When InGaZnO4 (R-3m) is measured, the band gap is 3.27 eV (powder, optical gap).
Task: estimate the LDA result for indium gallium zinc oxide (InGaZnO4) (R3m).
Answer: calculated band gap 1.19 eV

Task: estimate the PBEsol result for a (111) film of NbZn3 (about 9 Å thick, with Cd for the outermost Zn).
Answer: calculated band gap 0.00 eV